Calculated properties

At the LDA level, La8P3Se5 (R-3m, no. 166) shows a density of electronic states g(E) within roughly 0.4 eV on either side of the Fermi level of 0.384 states/eV per atom. According to PBEsol, the (11-20) surface of PdNi3GeSi (P3m1) (5.9 Å film) has an electron work function of 4.91 eV. According to PET-MAD-S 1.6 (machine-learned potential), GaAlCuTi6 (P-6, no. 174) has a K0 of 113 GPa. According to v2-sregTM, RhMg2 (I4/mmm, no. 139) has a density of electronic states g(E) within roughly 0.2 eV on either side of the Fermi level of 0.325 states/eV per atom and a Fermi-surface average of vF of 7.328 10⁵ m/s. According to SevenNet-0 (machine-learned potential), Ni4PdCo (Cmmm, no. 65) has an atomic volume of 11.7 Å3/atom. At the r²SCAN level, the (001) Co4MgGe6 surface (I-42m, no. 121) (film 12.9 angstroms in thickness) shows a surface energy γ of 1.44 J/m^2. At the PBEsol level, IrRuLaP2 (P4/nmm, no. 129) shows a K0 of 184 GPa. According to r²SCAN, NiRu2Y3 (P4/mmm, no. 123) has an a-axis lattice constant of 3.408 angstrom and a unit cell dimension c of 10.03 angstrom. According to LDA, neutral antisite Ni on the P sublattice (NiP) in NiTiBaP2 (I-4m2, no. 119) (25-atom supercell, elemental reference states) (remark: doubtful: it includes the strain energy of another functional's geometry) has an E_f of 3.45 eV. At the HSE12s level, the (10-10) surface of CaPtSn (P-62m) (12.7 Å film) shows a calculated bandgap energy of 0.00 eV. According to HSE06, the (110) Ag2RuSc3 surface (P4/mmm, no. 123) (film 4.6 angstroms in thickness) (remark: doubtful: it includes the strain energy of another functional's geometry) has a surface energy γ of 1.39 J/m^2. According to DD-r2SCANH, ordered Sn0.5Ge0.5O2 (Cmmm, no. 65) has a calculated bandgap energy of 3.99 eV. According to HSE06, Ir substituting for Al in Al (Immm) (1 in 48) has a density of electronic states g(E) within roughly 0.4 eV on either side of the Fermi level of 0.348 states/eV per atom. According to HSE06, substitutional P on the Zn site (PZn) in β-zinc molybdate (1/4 substitution) has a calculated widest gap in the density of states around EF of 2.104 eV, a calculated energy gap between occupied and unoccupied states of 2.104 eV, a cell spin magnetic moment of 3 μB and a largest single-site spin moment (m_max) of 1.135 μB. When undoped ZnMoO4 (wolframite, P2/c) is measured, the band gap is 3.22 eV. At the HSE06 level, neutral H at an interstitial site (H_i) in AuSc4Se3 (P2/c, no. 13) (32-atom supercell, elemental reference states) (remark: doubtful: it includes the strain energy of another functional's geometry) shows an E_f of 0.08 eV. At the r²SCAN level, substitutional Ge on the Si site (GeSi) in β-zirconium monosilicide (Cmcm, no. 63) (1/12 substitution) shows a density of electronic states g(E) within roughly 0.4 eV on either side of the Fermi level of 0.321 states/eV per atom. At the r²SCAN level, the (001) Hf2CN surface (I4_1/amd, no. 141) (film 9.1 angstroms in thickness) shows a calculated bandgap energy of 0.00 eV. According to LDA (VWN), Sn2CdPbSe2S2 (C2/m, no. 12) (remark: doubtful: the gap is so narrow that the bands may be inverted) has a reciprocal of the direction-averaged inverse hole effective mass of 0.227 m_e. At the r2SCAN+D3(BJ) level, neutral antisite Zn on the Te sublattice (ZnTe) (site 3 of 3) in ordered Cd0.875Zn0.125Se0.625Te0.375 (Pm, no. 6) (32-atom supercell, elemental reference states) shows an E_f of 3.18 eV. According to PBEsol, neutral antisite I on the Hg sublattice (IHg) in HgKC2N2I (Cmcm, no. 63) (28 atoms per supercell) (remark: doubtful) has a cell spin magnetic moment of 0.090 μB and a largest single-site spin moment (m_max) of 0.016 μB. At the N12 level, a neutral vacancy on the W sublattice (VW) (site 2 of 3) in ordered W0.875Mo0.125 (R-3m, no. 166) (32 atoms per supercell) (remark: doubtful) shows a density of electronic states g(E) within roughly 0.4 eV on either side of the Fermi level of 0.480 states/eV per atom. At the PET-OMAD-S (machine-learned potential) level, Al8Cd2Sb2AsP5Se2 (Pm, no. 6) shows a polycrystalline transverse sound velocity of 2.838 km s⁻¹ and a Debye characteristic temperature from elastic data of 329.5 K. At the r²SCAN level, AlHf6N (R-3, no. 148) shows a formation energy per atom of -0.59 eV per atom. According to LDA, FeAl (Pm-3m) has a density of electronic states g(E) within roughly 0.4 eV on either side of the Fermi level of 1.199 states/eV per atom, a spin polarization near the Fermi level of -48.49 % and a largest single-site spin moment (m_max) of 0.648 μB. Experiment gives it an ordered moment of 0 μB (for Fe).